First-principles data

We ran r²SCAN on PrIr2B2 [Fddd] and found that its volume per atom is 15.2 Å3/atom. When Sr5RuO8 [Pbam] is calculated with PBEsol, the density is 5.28 g/cm³, the formation energy with respect to competing phases is 43 meV per atom and the density of states at the Fermi level is 0.62 per eV per atom. When a (110) slab of LiGa4Al12As16 [I-43m] is calculated with RPBE, the ΔE_N (RPBE) is -0.17 eV. When Ni2Pd3 [C2/c] is calculated with r²SCAN, the magnetic moment per atom is 0.55 μB per atom. We ran r2SCAN+rVV10 on Ta8Mo4AsSe23 [P1] and found that its calculated E_gap is 0.00 eV. We ran r²SCAN on UCo2Ni3 [R3m] and found that its density is 11.43 g/cm³, its formation energy with respect to competing phases is 44 meV per atom, its crystal binding energy relative to isolated atoms is 4.93 eV/atom and its density of states at the Fermi level is 0.58 per eV per atom. When ZrNiAu2 [Pmmn] is calculated with r²SCAN, the magnetic moment per atom is 0.00 μB per atom. We ran HSE06 on K2AlBrCl4 [Pbcm] and found that its calculated E_gap is 4.87 eV. When Ca5Y2O7 [I4/mmm] is calculated with r²SCAN, the E_form is -3.16 eV/atom. When Zn32SiTe31 [P-4m2] is calculated with r²SCAN, the incompressibility is 49 GPa. When a Cu substitutional on Zn (Cu_Zn) in ZnAlAsS [Pmn2_1] is calculated with the study of a defect (r2SCAN, against HSE06's band edges, with one trapped carrier's self-interaction removed), the E_f(defect) at E_F = (E_V + E_C)/2 for the most favorable chemical potentials is 0.09 eV. When HgIn2S4 [Fd-3m] is calculated with r²SCAN, the calculated E_gap is 0.93 eV. Measurements on it find a band gap of 1.64 eV (300 K, optical transmission).